DFT results

Crystal & Space group & Case & Method & Remark & Result & experiment \\
\hline
CaZnLaAg & P4mm, no. 99 & - & r2SCAN & - & density 5.635 g/cc; nearest-neighbor distance averaged over all atoms 3.207 angstrom; lattice parameter along the a axis 3.702 angstrom; unit-cell parameter c 7.574 angstrom; mean Zn-site bond distance (CN = 14) 3.434 angstrom & - \\
NaHS (sodium hydrogen sulfide) & I4/m, no. 87 & under biaxial strain of +2.4% in the (001) plane & GW (G0W0 from r²SCAN) & - & theoretical lowest direct band-gap energy E$_{dir}$ 5.066 eV & - \\
Ca$_2$IrSi & Amm2, no. 38 & - & rev-vdW-DF2 & - & theoretical VBM–CBM gap 0.00 eV & - \\
ThSi2-type barium digermanide & - & - & r²SCAN-L & - & volume 28.3 Å^3/atom & volume = 27.93 Å³/atom (diffraction) \\
BaCa$_2$Bi$_2$ & P$\bar{3}$m1, no. 164 & - & PBEsol & doubtful & ε(0) 15.4 & - \\
LiLa$_2$AuO$_2$Te$_2$ & P$\bar{4}$m2, no. 115 & +1.5% equibiaxial strain in (001), other strain components zero & PBEsol & doubtful & ε(0) 23.2 & - \\
Sc2ZnAl & P4/mmm & +1% biaxial strain in the (110) plane & WC & - & density of states within about 0.2 eV of the Fermi energy 0.657 states/eV per atom; mean Fermi velocity ⟨v$_F$⟩ 3.402 10⁵ m/s & - \\
In (indium) & I4/mmm, no. 139 & ε_[001] = +1%, uniaxial & r2SCAN & - & volume 26.2 Å^3/atom & unstrained In (I4/mmm): volume = 25.49 Å³/atom (diffraction) \\
NbVP & P$\bar{6}$2m, no. 189 & - & PBEsol & - & elastic constant C$_{33}$ 353.2 GPa; elastic constant C$_{44}$ 154.3 GPa; ν$_{VRH}$ 0.274; isotropic aggregate V$_P$ 7.504 km/s; isotropic aggregate V$_S$ 4.190 km/s; Θ$_D$ (elastic) 581.7 K & - \\
BiScO$_3$ (bismuth scandate) & R3c, no. 161 & - & DD-RSH-CAM & - & theoretical VBM–CBM gap 4.96 eV & - \\
Y$_3$RuNi$_2$ & P4/mmm, no. 123 & - & PBEsol & without LO-TO splitting & maximum zone-center phonon frequency (no LO-TO splitting) 204 cm^-1 & - \\
HfZr$_2$SiO$_8$ & I$\bar{4}$2m, no. 121 & under an applied pressure of 15 GPa & r2SCAN & - & lattice parameter along the a axis 4.874 angstrom; unit-cell parameter c 10.19 angstrom; density 7.098 g/cc; nearest-neighbor distance averaged over all atoms 1.860 angstrom; shortest Zr nearest-neighbour distance 2.001 angstrom; distance from Zr to its farthest first-shell neighbor 2.001 angstrom & - \\
L12 Pt3Ag & Pm-3m & +0.8% uniaxial strain along [001] & HSE06 & without LO-TO splitting & maximum zone-center phonon frequency (no LO-TO splitting) 202 cm^-1 & - \\
Au$_3$Ag$_4$ & Immm, no. 71 & ε_[010] = +1.2%, uniaxial & HSEsol & - & density of states within about 0.2 eV of the Fermi energy 0.203 states/eV per atom; strain-induced change in total energy 0.490 meV/atom; uniaxial tensile stress (negative in compression) 0.725 GPa & - \\
Ti$_2$BTe & R$\bar{3}$m, no. 166 & - & r2SCAN & - & theoretical VBM–CBM gap 0.00 eV & - \\
CaRuIrSi$_2$ & I$\bar{4}$m2, no. 119 & - & PBEsol & - & K$_0$ 142 GPa & - \\
SrLaPSe & R3m, no. 160 & under biaxial strain of +0.8% in the (0001) plane & MS2 & - & strain-induced change in total energy 1.188 meV/atom; average in-plane stress (tensile positive) 0.844 GPa & - \\
TiCu$_2$ & P4/nmm, no. 129 & - & PET-MAD-S 1.6 (machine-learned potential) & - & elastic constant C$_{44}$ 87.26 GPa; ν$_{VRH}$ 0.319; isotropic aggregate V$_P$ 5.204 km/s; isotropic aggregate V$_S$ 2.685 km/s; Θ$_D$ (elastic) 377.7 K & - \\
Cd$_5$OSe$_4$ & I$\bar{4}$m2, no. 119 & - & LDA & - & theoretical lowest direct band-gap energy E$_{dir}$ 0.309 eV & - \\
In3GaAs3Sb & Pm & -1.5% uniaxial strain along [001] & SOGGA11 & - & volume 28.8 Å^3/atom & - \\
BaSrO4 & Cmmm & - & BEEF-vdW & without LO-TO splitting & maximum zone-center phonon frequency (no LO-TO splitting) 863 cm^-1 & - \\
Mg$_3$MoP$_4$ & Pmn2$_1$, no. 31 & ε_[100] = -1%, uniaxial & HSE06 & without LO-TO splitting & maximum zone-center phonon frequency (no LO-TO splitting) 437 cm^-1 & - \\
Ga$_3$NP$_2$ & I$\bar{4}$m2, no. 119 & ε_[001] = -3%, uniaxial & LDA (VWN) & - & theoretical lowest direct band-gap energy E$_{dir}$ 0.384 eV & - \\
YPt3Ge & P4mm & - & PBEsol & - & volume 18.3 Å^3/atom & - \\
Ti$_5$MoAu$_2$ & P$\bar{4}$m2, no. 115 & - & PET-OMat-S (machine-learned potential) & - & elastic constant C$_{44}$ 57.09 GPa; ν$_{VRH}$ 0.302; isotropic aggregate V$_P$ 5.125 km/s; isotropic aggregate V$_S$ 2.728 km/s; Θ$_D$ (elastic) 356.7 K & - \\
GdScO$_3$ (gadolinium scandate) & Pnma, no. 62 & ε_[001] = -1%, uniaxial & rigid-ion Morse (force field) & - & strain-induced change in total energy 0.800 meV/atom; uniaxial tensile stress (negative in compression) -1.984 GPa & - \\
SrRh2Zn & R-3m & - & PBEsol & - & volume 21.7 Å^3/atom & - \\
Li$_6$As$_2$O$_6$SeS & R3, no. 146 & - & r2SCAN & - & formation energy -1.31 eV atom⁻¹ & - \\
Sc$_6$ZnGeN$_8$ & P$\bar{4}$2m, no. 111 & - & PBEsol & - & ε(0) 13.4 & - \\
K$_2$CaTiS$_4$ & P2/m, no. 10 & - & HSE06 & - & density 2.591 g/cc; nearest-neighbor distance averaged over all atoms 2.676 angstrom; lattice parameter along the a axis 6.813 angstrom; b 3.829 angstrom; unit-cell parameter c 7.549 angstrom; lattice angle β of the conventional cell 106.6 deg & - \\
KNa2Au3C6 & C2/m & - & PBEsol & - & average ε$_∞$ 4.773; isotropically averaged refractive index n(λ → ∞) 2.185 & - \\
TaPd$_2$Ni & P4/mmm, no. 123 & - & r2SCAN & - & density 13.13 g/cc; nearest-neighbor distance averaged over all atoms 2.708 angstrom; lattice parameter along the a axis 3.830 angstrom; unit-cell parameter c 3.901 angstrom; mean Pd-site bond distance (CN = 12) 2.725 angstrom & - \\